First-principles data

Q: What does r2SCAN0 give for B3 Cs1 Ge1 O7 (Pna2_1, no. 33)?
A: The lattice constant a is 9.536 Å, the lattice constant b is 9.840 Å and the lattice constant c is 6.990 Å.
Experimentally, it has a = 9.542, b = 9.823, c = 7.009 Å (293 K, diffraction, on the paper's own axes).

Q: What does r2SCANh give for O12 P3 Rb1 Ti2 (R-3c, no. 167)?
A: The lattice constant a is 8.310 Å and the lattice constant c is 23.588 Å.
Experiment gives O12 P3 Rb1 Ti2 (R-3c) a = 8.29, c = 23.53 Å (295 K, diffraction).

Q: What does optB86b-vdW give for Cl1 I1 (P2_1/c, no. 14)?
A: The lattice constant a is 11.769 Å, the lattice constant b is 4.291 Å, the lattice constant c is 11.812 Å and the cell angle β is 116.87 degrees.

Task: estimate the PBEsol result for Rb2CO3 (P21/c).
Answer: lattice constant a 5.837 Å, lattice constant b 9.944 Å, lattice constant c 7.495 Å and cell angle β 97.23 degrees